Simulation summary

We ran hybrid DFT (HSE06) on an ordered In₀.₆Al₀.₄P(0 1 0) slab in C2/m (5.6 Å thick) and found that its calculated energy gap is 0.00 eV. Experimentally, In0.6Al0.4P (alloy, P63mc) has a band gap of 2.23 eV (nanostructure, 300 K, photoluminescence).
When a neutral Reᵢ center in MgAcReO₆ in P312 (27-site supercell) is calculated with hybrid DFT (HSE06) (remark: doubtful), the calculated width of the largest electronic gap close to EF is 1.274 eV.
When a CsAuC₂(1 1 0) slab in P4/mmm (6.7 Å thick) is calculated with hybrid DFT (HSE06), the mean NN distance is 1.952 Å, the film thickness measured between the outermost atomic centers is 3.297 Å and the minimum interatomic distance is 1.236 Å.
When an Ag_Cu center in Au₅CuBi in P4/mmm (1 out of 4) is calculated with DFT-PBEsol, the density of electronic states g(E) within roughly 0.4 eV on either side of the Fermi level is 0.355 states/eV per atom.